- Y2Cu3Ga (Cm): DFT (PBEsol) volume 18 Å³/atom
- cubic V₃PdN (Pm-3m, cubic): DFT (r2SCAN) (remark: without LO-TO splitting) maximum zone-center phonon frequency (no LO-TO splitting) 717 cm⁻¹
- monoclinic CoNi₃Ag₂ (P2/m, monoclinic): AM05 (remark: doubtful: it includes the strain energy of another functional's geometry) formation energy 0.3 eV per atom
- orthorhombic PtCuPS₂ (Cmc2₁, orthorhombic): hybrid DFT (HSE06) mh* (harmonic average over directions) 0.454 m₀
- cubic CaLaAuZn (F-43m, cubic): SOGGA C44 30.30 GPa, Poisson's ratio from the Hill-averaged bulk and shear moduli 0.312, aggregate compressional wave velocity VP 3.512 km s⁻¹, S-wave velocity of the polycrystalline material 1.837 km s⁻¹, Debye temperature ΘD from the average sound velocity 212.0 K
- hexagonal LaCuSb (P6₃/mmc, hexagonal): AM05 volume 24 Å³/atom
- rhombohedral NaRhF₆ (R-3, rhombohedral): DFT (r2SCAN) lattice parameter a 5.143 Å, c-axis lattice parameter 14.72 Å, density 3.545 g cm⁻³, mean nearest-neighbor separation 1.919 Å, min. Rh–1NN distance 1.867 Å, largest Rh–ligand distance in the first coordination shell 1.867 Å; vs measured: a = 5.24, c = 14.62 Å (powder XRD)
- BaAuGa2Al (I-4m2): optPBE-vdW volume 23 Å³/atom
- tetragonal Ir₃Ga₂Al (P4/mmm, tetragonal), biaxially strained by +0.75% in the (001) plane: TM (remark: doubtful: the average over energy may be far from the value at the Fermi level itself, and can even change the other way) DOS near EF (about ±0.2 eV) 0.422 states/eV per atom
- monoclinic Al₄InNPAs₃ (Cm, monoclinic): GFN1-xTB (tight binding) K0 68 GPa
- orthorhombic Sc₃Ir₂Ni (Cmmm, orthorhombic): vdW-DF-cx DOS near EF (about ±0.2 eV) 0.480 states/eV per atom
- orthorhombic PtZn₂Cu (Cmmm, orthorhombic): DFT (PBEsol) bulk resistivity at room temperature 7 micro-ohm cm
- B2 CoAl (Pm-3m), +1% biaxial strain in the (111) plane: EAM (force field) (remark: without LO-TO splitting) maximum zone-center phonon frequency (no LO-TO splitting) 298 cm⁻¹
- Ga3AlAs2P2 (Cmm2): PET-OMAD-S (machine-learned potential) volume 21 Å³/atom
- AuAlSe2 (P-4m2): hybrid DFT (HSE06) calculated Eg 0.7 eV
- Rb2SeCl4IBr (I4mm), +2.4% biaxial strain in the (110) plane, other dimensions held: r2SCAN+D3(BJ)-ATM average electronic part of the relative permittivity 3.603, n∞ (orientational average) 1.898
- RbLiO6 (C2/m): DFT (r2SCAN) mean Li-site bond distance (CN = 14) 2.724 Å
- tetragonal WAg₂Cu (I4/mmm, tetragonal), constrained to the WRh₂Cu lattice: DFT (r2SCAN) resistivity–mean free path product in the basal plane 11.09 10⁻¹⁶ Ω m², ρλ along the c-axis 16.29 10⁻¹⁶ Ω m²
- orthorhombic RePt₅ (Cmmm, orthorhombic): DFT (PBEsol) formation energy 0.0 eV per atom
- AlInGaBAs4 (Pm): r2SCANh+SOC calculated Eg 1.0 eV
- orthorhombic Zr₂WGe₂Si₄ (C222, orthorhombic), constrained to the Ta₂WGe₂Si₄ lattice: hybrid DFT (HSE06) DOS near EF (about ±0.2 eV) 0.185 states/eV per atom
- hexagonal WNi₂ (P6/mmm, hexagonal): MACE-MPA-0 (machine-learned potential) lowest zone-center optical phonon frequency (negative if imaginary) 104.5 cm⁻¹
- delafossite ScCuO2 (R-3m), -2.4% uniaxial strain along [1-100], other dimensions held: DFT (PBEsol) static k value 13
- GeSi2 (P-3m1), +1.5% biaxial strain in the (0001) plane: DFT (PBEsol) lowest zone-center optical phonon frequency (negative if imaginary) 71.14 cm⁻¹, mean phonon thermal conductivity κph at a temperature of 300 K 61.59 W/m-K, κph(300 K) perpendicular to the c axis 67.93 W/m-K, c-axis lattice thermal conductivity at 300 K 48.91 W/m-K, average κL at 300 K (isotopically pure) 69.66 W/m-K